Calculated properties

r2SCAN meta-GGA predicts that rhombohedral AuGaO2 [R-3m] has a formation energy from the elements of -1.33 eV atom⁻¹.
r2SCAN meta-GGA gives In4Nb7Mo5O24 [Amm2] (remark: the magnetic order is undecided) a maximum local magnetic moment of 0.09 Bohr magnetons, a saturation magnetic polarisation Js of 0.01 T and a magnitude of the spin polarization at the Fermi level of 21 %.
r2SCAN meta-GGA predicts that TaNb2MoIr2Pt6 [Pmm2] has a total magnetic moment per atom of 0.00 μ_B/atom.
r2SCAN meta-GGA predicts that triclinic Hf6TeO14 [P-1] has an atomic volume of 12.1 Å³ per atom.
r2SCAN+rVV10 gives rhombohedral TlO(OH) [R3m] an atomic volume of 12.3 Å³ per atom.
r2SCAN+D4 predicts that triclinic (As4SeS2)(As4S3)2 [P-1] has a formation energy from the elements of -0.12 eV atom⁻¹.
a learned potential, on a structure that the potential relaxed and DFT didn't predicts that orthorhombic ordered Ba0.25Sr0.75Al2 [Pmm2] has a mean atomic volume of the structure optimised with a machine-learned potential and not with DFT of 27.17 Å³ per atom, a ΔEf with both energy and relaxation from an ML potential instead of DFT of -0.250 eV atom⁻¹ and a ΔE_MLIP vs. competing phases (MLIP-relaxed, not DFT-relaxed) of 58 meV/atom.
HSE06 hybrid DFT gives orthorhombic ordered In1.5Al0.5F3 [Immm] a computed bandgap of 3.52 eV.
r2SCAN+rVV10 gives the (10-15) surface of MgAuTe2 [P-3m1] (remark: perhaps lowered by a distortion) a specific surface energy of 0.26 J/m2.
r2SCAN meta-GGA predicts that cubic lanthanum stannate [Fd-3m] has a formation energy from the elements of -2.82 eV atom⁻¹. In the lab, it shows a formation enthalpy of -3091 kJ/mol (drop solution calorimetry with the oxides' enthalpies).
r2SCAN meta-GGA gives tetragonal Ba3Sn2RuO9 [P4/mmm] a crystal density of 7.21 g/cc, a signed distance to the hull of all other phases (positive above) of 27 meV/atom, an atomization energy per atom of 5.26 eV atom⁻¹ and a N(EF) of 0.13 per eV per atom.
r2SCAN meta-GGA gives triclinic Mg11Ga18S36 [P1] a computed minimum vertical gap between the valence and conduction bands of 3.17 eV and a computed Eg^SOC of 3.14 eV.
r2SCAN meta-GGA predicts that orthorhombic Ti2CuAuSi2 [Immm] has a crystal density of 7.67 g/cc, a signed distance to the hull of all other phases (positive above) of 54 meV/atom, an atomization energy per atom of 4.82 eV atom⁻¹ and a N(EF) of 0.35 per eV per atom.
r2SCAN meta-GGA predicts that monoclinic MgFeSi2N4 [Pc] has an atomic volume of 10.5 Å³ per atom.
r2SCAN meta-GGA predicts that TiAl3 [I4/mmm] has a crystal density of 3.44 g/cc, a signed distance to the hull of all other phases (positive above) of -68 meV/atom, an atomization energy per atom of 4.31 eV atom⁻¹ and a N(EF) of 0.31 per eV per atom. In the lab, TiAl3 (D0_22, I4/mmm) shows a density of 3.45 g/cm³.
r2SCAN meta-GGA predicts that Co3Ni2Te [P63/m] has a total magnetic moment per atom of 1.05 μ_B/atom.
r2SCAN meta-GGA gives the (0001) surface of trigonal Mn4FeGe3 [P-31m] a WF of 4.14 eV.
r2SCAN+rVV10 predicts that TaNF2 [P-6m2] has a formation energy from the elements of -2.46 eV atom⁻¹.
r2SCAN meta-GGA gives cubic TaIrCuGa [F-43m] a formation energy from the elements of -0.38 eV atom⁻¹.
r2SCAN+rVV10 gives tetragonal NaIr3GaAl2 [P4/nmm] a crystal density of 10.71 g/cc, a signed distance to the hull of all other phases (positive above) of 66 meV/atom, an atomization energy per atom of 5.57 eV atom⁻¹ and a N(EF) of 0.29 per eV per atom.
r2SCAN meta-GGA predicts that monoclinic NaLi3Mg4Sb4O16 [C2] has a bulk modulus B of 109 GPa.
r2SCANh gives Ni2Zn14Si17P31 [P2] a maximum local magnetic moment of 1.03 Bohr magnetons and a saturation magnetic polarisation Js of 0.01 T.
PET-MAD, by classical dynamics predicts that Sc6(CN2)3N4 [C2/m] (temperature: 1600) has an average coefficient of linear thermal expansion between 300 K and 1600 K from MD simulations using a universal machine-learning potential of 11.1 ppm/K.
r2SCAN meta-GGA predicts that rhombohedral Mn2Co2Ni2SnGe [R-3m] has a maximum local magnetic moment of 3.54 Bohr magnetons, a saturation magnetic polarisation Js of 1.21 T, a magnitude of the spin polarization at the Fermi level of 35 % and an energy by which FM order is favored over the best competing order of 10 meV per magnetic atom.